First-principles data

DFT-PBE predicts that B2 NbRu in Pm-3m has an electronic density of states near the Fermi level (within about 0.2 eV) of 1.626 states/eV per atom and an average Fermi velocity of 3.270 10⁵ m/s. DFT-PBEsol gives AuMn in Pm-3m, #221 (remark: not the ground state) an electronic density of states near the Fermi level (within about 0.2 eV) of 0.638 states/eV per atom, an average Fermi velocity of 5.827 10⁵ m/s, a spin polarization near the Fermi level of -50.38 %, a maximum atom-resolved spin moment of 3.808 μB, a direction-averaged Drude plasma frequency of 7.123 eV and an orientation-averaged ρλ product of 7.811 10⁻¹⁶ Ω m². When AuMn (CsCl type, tetragonally distorted at room temperature, P4/mmm) is measured, the ordered moment is 4.6 μB (for Mn, extrapolated to 0 K). DFT-PBEsol predicts that PdNiSi2 in Pmn21, #31 (biaxial ε∥ = -3.6%, (010) plane) has an electronic density of states near the Fermi level (within about 0.2 eV) of 0.283 states/eV per atom and an average in-plane stress (tensile positive) of -8.644 GPa. DFT-PBE predicts that rhombohedral perovskite LaGaO3 has an electron band mass of 0.47 m_0. LAK gives NaFeMnO4 in Imma, #74 (under uniaxial strain of +1.5% in the [001] direction) (remark: doubtful: the cell may not be fully relaxed) a strain energy of 0.732 meV/atom and a uniaxial normal stress (compression negative) of 1.291 GPa. HSE06@PBE predicts that cubic Cs2AgSbBr6 (biaxial ε∥ = -3%, (001) plane) has a calculated E_gap of 1.36 eV. In the lab, unstrained Cs2AgSbBr6 (double perovskite, Fm-3m) shows a band gap of 1.64 eV (indirect). DFT-PBE gives Hf3Nb3C4 in P3m1, #156 (under an applied pressure of 5 GPa) an electronic density of states near the Fermi level (within about 0.2 eV) of 0.484 states/eV per atom. DFT-r2SCAN predicts that hexagonal WO3 in P6/mmm, #191 (under an applied pressure of 8 GPa) has an a-axis lattice constant of 7.299 Å, a length of lattice vector c of 3.768 Å, a ρ_calc of 6.643 g/cc and a mean NN distance of 1.886 Å. Measurements on WO3 (P21/c) at ambient pressure find a density of 7.16 g/cm³. Measurements on WO3 (P6/mmm) at ambient pressure find a = 7.298, c = 3.899 Å (diffraction). DFT-PBEsol gives PbZrO3 in Amm2, #38 (under uniaxial strain of +1.5% in the [010] direction) a strain energy of 1.715 meV/atom and a uniaxial normal stress (compression negative) of 2.683 GPa. vdW-DF-C09 gives NaSr2SiI in P4mm a polycrystalline shear modulus in the Voigt-Reuss-Hill approximation of 7.93 GPa, an E_VRH of 20.98 GPa, a C11 of 46.01 GPa, a C12 of 18.03 GPa, a C13 of 4.97 GPa and a C33 of 34.92 GPa. DFT-PBE predicts that Mn3Co3Pt2 in P4mm, #99 (under uniaxial strain of -1.2% in the [110] direction) (remark: not the ground state) has an a-axis lattice constant of 3.764 Å, a length of lattice vector c of 7.507 Å, a ρ_calc of 11.43 g/cc, a mean NN distance of 2.571 Å, a minimum distance from Mn to its nearest neighbors of 2.599 Å and a longest Mn–X distance (X = first-shell neighbor) of 2.819 Å. DFT-r2SCAN gives Be3Cd2Zn2Se7 in R3m, #160 (remark: doubtful: it includes the strain energy of another functional's geometry) a formation enthalpy of -0.77 eV per atom. PBE+D3(BJ) predicts that WSSe in P-3m1, #164 (biaxial ε∥ = -1.2%, (0001) plane) has a strain energy of 4.706 meV/atom and an average in-plane stress (tensile positive) of -3.342 GPa. DFT-PBE predicts that In2MnFeO6 in P-6m2, #187 has an average volume per atom of 12.1 Å³/atom. DFT-PBE predicts that LaAgBiSb in P4/nmm, #129 has an a-axis lattice constant of 4.530 Å, a length of lattice vector c of 10.88 Å, a ρ_calc of 8.588 g/cc and a mean NN distance of 3.091 Å. DFT-PBEsol predicts that a 2D form of AgBiCl4 (same cell size and shape as NaBiCl4) (remark: doubtful) has a harmonic mean of the directional hole effective masses of 1.327 m_0. PET-OMAD-S (machine-learned potential) gives AuCuSn2 in P-3m1, #164 a lowest q = 0 optical phonon frequency ν_opt (minus sign if imaginary) of 81.43 1/cm. revTPSS gives MgZn2O3 in R3, #146 a harmonic mean of the directional hole effective masses of 0.668 m_0. PBEsol+D3 predicts that Mg2TlIn in F-43m has a calculated E_gap of 0.00 eV. DFT-PBEsol gives CoMnP in Pnma, #62 (remark: doubtful: differences from other cells or methods may come from unequal k-meshes, smearings or other settings) a spin polarization near the Fermi level of -15.30 %. rev-vdW-DF2 predicts that MgGeO2 in P4mm has a harmonic mean of the directional hole effective masses of 1.619 m_0. DFT (LDA) gives Ti2PdSi3 in C222, #21 an electronic density of states near the Fermi level (within about 0.4 eV) of 0.762 states/eV per atom. CHGNet 0.3.0+D3(BJ) (machine-learned potential) gives In6Ga2Se5S3 in P3m1 an average volume per atom of 26.3 Å³/atom. DFT-PBEsol gives MnNi in R-3m, #166 (remark: doubtful) an electronic density of states near the Fermi level (within about 0.2 eV) of 1.647 states/eV per atom and an average Fermi velocity of 2.793 10⁵ m/s.